Calculated properties

formula; space group; case; functional; remark; result; lab value
Ba2Ag; -; (100) surface slab, around 12 angstroms thick, outermost silver swapped out for copper; DFT (r2SCAN); -; calculated energy band gap 0.0 eV; -
PbBi3Fe3TiO12; P1; neutral antisite Pb on the Bi sublattice (site 2 of 3), 40 atoms/cell; r²SCAN+rVV10; not the ground state; "total magnetic moment per cell 29 μB; maximum site-projected spin moment 3.829 μB"; -
Au3GeSb; P-1; -; DFT (r2SCAN); doubtful; compression modulus 80 GPa; -
Sr2AlO4; I4/mmm; -; BLYP; doubtful: it includes the strain energy of another functional's geometry; formation energy per atom -2.9 eV per atom; -
HgZn3Se3Te; P3m1; Bi substituting for Te, 1 in 4; hybrid DFT (HSE06); -; calculated energy gap between occupied and unoccupied states 0.000 eV; -
In2GaAs3; Pm; C substituting for As (site 3 of 6), 1 in 12; DFT (r2SCAN); -; "a-axis lattice constant 7.157 Å; b-axis length 4.143 Å; length of lattice vector c 10.24 Å; average nearest-neighbor distance at the 4-coordinate dopant site 2.186 Å; change in cell volume per atom -4.420 %"; -
Y2PdAu3Al4; P-4m2; Pt-on-Pd substitution, 1 in every 4 substituted; DFT-PBEsol; -; electronic density of states near the Fermi level (within about 0.4 eV) 0.481 states/eV per atom; -
Zr3Ti3Ge2P; P-62m; neutral Ti-site vacancy, 27 atoms/cell; hybrid DFT (HSE06); -; electronic density of states near the Fermi level (within about 0.4 eV) 0.504 states/eV per atom; -
Y2CI2; R-3m; two-dimensional (2D) nanosheet, thickness of 2 layers; vdW-DF2; -; reciprocal of the direction-averaged inverse hole effective mass 0.357 m_0; -
EuZnSbF; -; (100) surface slab, around 8 angstroms thick, outermost antimony swapped out for phosphorus; hybrid DFT (HSE06); -; calculated energy band gap 1.2 eV; -
LiFePb2O6; R3; -; DFT (r2SCAN); doubtful: the run may have ended in a false, metastable or unconverged electronic or spin state; "a-axis lattice constant 5.359 Å; length of lattice vector c 13.82 Å; density ρ 8.305 g/cm³; mean distance to the closest neighbouring atom 1.960 Å"; -
Nb3V2Ru3; Amm2; -; DFT-PBEsol; -; "electronic density of states near the Fermi level (within about 0.4 eV) 0.935 states/eV per atom; ΔE_mix vs. Cmmm V5Ru3 and Cmmm Nb5Ru3 33.80 meV atom⁻¹"; -
TiGeSe6; P-1; vanadium-on-Ti substitution, 1 in every 4 substituted; DFT (LDA); doubtful: it includes the strain energy of another functional's geometry; substitution energy E_sub 1.6 eV; -
ZrFeNi3Pd; R3m; -; DFT-PBEsol; -; V/N 13 Å³ per atom; -
Sc3RhNi2Sn3; -; (10-10) surface slab, thickness t ≈ 13 Å (ordered-cell indices), Y substitution at the outermost Sc sites; DFT-PBEsol; -; electronic density of states near the Fermi level (within about 0.2 eV) 0.645 states/eV per atom; -
(100) BaCaSi surface; Pnma; 4.2 Å thick film; HISS+SOC; -; VBM depth below vacuum 2.4 eV; -
Sc5AgS8; F-43m; -; DFT (LDA); -; calculated energy band gap 1.3 eV; -
Fe4Al3; I4/mmm; -; r²SCAN-L; doubtful: it includes the strain energy of another functional's geometry; formation energy per atom -0.2 eV per atom; -
titanium(IV) sulfide; R3m; two-dimensional (2D) nanosheet, thickness of 5 layers; rev-vdW-DF2; -; calculated energy band gap 0.0 eV; TiS2 (P-3m1): band gap 1.0 eV (film, 1 layer, ARPES)
angelellite (Fe4As2O11); -; neutral O-site vacancy (site 2 of 6), 34-atom supercell, elemental reference states; BEEF-vdW; "not the ground state; doubtful: it includes the strain energy of another functional's geometry"; formation enthalpy 1.7 eV; -
(101) Nb5Mo4Fe surface; P4/mmm; 9.3 Å thick film; hybrid DFT (HSE06); doubtful; "electronic density of states near the Fermi level (within about 0.2 eV) 0.549 states/eV per atom; maximum site-projected spin moment 2.831 μB"; -
HfTiNbPd; P4mm; -; PET-MAD-S 1.6 (machine-learned potential); -; V/N 18 Å³ per atom; -
(11-20) La2NiCuO6 surface; R-3; 8.2 Å thick film; hybrid DFT (HSE06); -; calculated energy band gap 0.0 eV; -
enargite-type Cu3SbS4; -; Ge-on-Cu substitution (site 2 of 2), 1 in every 12 substituted; DFT-PBEsol; -; electronic density of states near the Fermi level (within about 0.4 eV) 0.462 states/eV per atom; -